First-principles data

formula & space group & system & expt. & method & remark & result \\
\hline
As1 Nb2 O10 Ta1 & Pm & -3% uniaxial strain along [010] & - & HSE06 hybrid DFT & - & calculated bandgap energy 1.82 eV \\
B3PAsSb & Cm & - & - & DFT (PBEsol) & - & frequency of the lowest Γ-point optical mode (negative values denote imaginary frequencies) 146.3 cm⁻¹ \\
InGaSb2 & P3m1 & - & - & PET-OMAD-S (machine-learned potential) & - & elastic stiffness constant C$_{44}$ 18.65 GPa; Poisson's ratio (Voigt–Reuss–Hill average) 0.291; empirically estimated Vickers hardness 3.196 GPa; longitudinal wave velocity of the polycrystalline aggregate 3.573 km/s; isotropic aggregate V$_{S}$ 1.938 km/s; elastic Debye temperature θ$_{D}$ 203.8 K \\
aluminum nitride & P6$_{3}$/mmc & +1.5% uniaxial strain along [11-20], other dimensions held & - & PBEsol+D3 & doubtful & effective mass of electrons 0.43 m_e \\
Ruddlesden-Popper Sr$_{2}$MnO$_{4}$ & - & +2% uniaxial strain along [110], other dimensions held & unstrained Sr2MnO4 (K2NiF4 type, I4/mmm): ordered moment = 2.42 μB (for Mn, along c, neutron diffraction) & DFT (PBEsol) & - & hole eff. mass (directional harmonic avg.) 1.983 m_e; maximum spin magnetic moment on a single atom 2.557 μ_B; strain energy 3.631 meV per atom; uniaxial normal stress (compression negative) 4.890 GPa \\
K1 Mn1 P1 & P4/nmm & +3% biaxial strain in the (001) plane & unstrained K1 Mn1 P1 (P4/nmm): ordered moment = 3.96 μB (powder, for Mn, 12 K, neutron diffraction) & PW91 & not the ground state & DOS near E$_{F}$ (about ±0.2 eV) 0.847 states/eV per atom; spin polarization ratio near the Fermi energy -53.75 %; maximum spin magnetic moment on a single atom 1.646 μ_B \\
Hf2 N7 Zr5 & C2/m & +1.2% biaxial strain in the (010) plane & - & DFT (PBEsol) & - & DOS near E$_{F}$ (about ±0.4 eV) 0.315 states/eV per atom; strain energy 5.052 meV per atom; mean in-plane stress (negative in compression) 5.937 GPa \\
CaH12O6Br2 & P321 & +1% uniaxial strain along [0001] & - & DFT (PBEsol) & - & effective mass of electrons 0.40 m_e \\
Cu1 O3 Pb1 Sr1 & Imm2 & at 2.5 GPa & - & DFT (PBEsol) & - & V/N 14.2 Å^3/atom \\
α-tellurium dioxide & - & +1.6% biaxial strain in the (001) plane & unstrained TeO2 (P41212): volume = 14.66 Å³/atom (diffraction) & DFT (PBE) & - & V/N 16.2 Å^3/atom \\
Al1 As4 Ga2 In1 & Cm & - & - & DFT (PBE) & - & V/N 25.1 Å^3/atom \\
As1 Nb1 O4 & Pna2$_{1}$ & - & - & HSE06@PBE & - & calculated minimum direct band gap 4.571 eV \\
C1 Hf4 Mo2 N5 & P-3m1 & - & - & PET-OMAD-S (machine-learned potential) & without LO-TO splitting & highest Γ-point phonon frequency 678 cm⁻¹ \\
NaNCO & R3m & - & - & PBE0 & - & calculated minimum direct band gap 6.779 eV \\
ZnGeCS & Pmm2 & - & - & r2SCAN meta-GGA & without LO-TO splitting & highest Γ-point phonon frequency 724 cm⁻¹ \\
WZ indium(III) arsenide & - & on the lattice of InP & - & PET-OMat-S (machine-learned potential) & - & frequency of the lowest Γ-point optical mode (negative values denote imaginary frequencies) 16.90 cm⁻¹ \\